Simulation summary

Formula & Space group & Theory & Remark & Result & measured \\
\hline
MnCaO$_{3}$ & Cmcm & r²SCAN & - & computed E$_{g}$^dir 1.84 eV & MnCaO3 (Pnma): band gap = 1.55 eV (onset of optical conductivity) \\
Cs$_{2}$AgBF$_{6}$ & P4/nbm & HSEsol & - & computed VBM–CBM gap 3.13 eV & - \\
Cr2GaGe & I4/mcm & r²SCAN & - & formation energy per atom 0.05 eV/atom & - \\
InFeO$_{3}$ & P6$_{3}$mc & r2SCAN+U & - & average volume per atom 11.8 Å^3/atom & InFeO3 (P63/mmc): volume = 11.67 Å³/atom (296 K, diffraction) \\
RhBa$_{3}$Se$_{5}$ & C2/m & r²SCAN & - & density 5.47 g/cm^3; E$_{hull}$ (compound itself excluded from the hull) 76 meV atom⁻¹; cohesive energy (E$_{coh}$) 4.38 eV/atom; density of states at the Fermi level 0.28 per eV per atom & - \\
Fe$_{7}$Co$_{3}$ZnGeO$_{16}$ & P1 & r2SCAN+U & - & density 5.39 g/cm^3; E$_{hull}$ (compound itself excluded from the hull) 14 meV atom⁻¹ & - \\
Sb$_{4}$Te$_{2}$S & R$\bar{3}$m & G0W0@HSE06 with spin-orbit coupling & - & E$_{inv}$ (G0W0, negative for inverted bands) -1.04 eV; G0W0 class margin 0.96 eV & - \\
BePd$_{2}$Mn$_{2}$ & Immm & r²SCAN & - & net magnetization 0.00 μB/atom & - \\
GdBaO & P2$_{1}$/c & r²SCAN & - & average volume per atom 35.4 Å^3/atom & - \\
FeNbHf$_{2}$ & Cmcm & r²SCAN & the magnetic order is undecided & net magnetization 0.00 μB/atom & - \\
ordered Sn$_{0.5}$Ge$_{0.25}$Si$_{0.25}$ & P3 & r²SCAN & - & net magnetization 0.00 μB/atom & - \\
Mn$_{2}$PrGeSi & I4mm & r²SCAN & - & formation energy per atom -0.62 eV/atom & - \\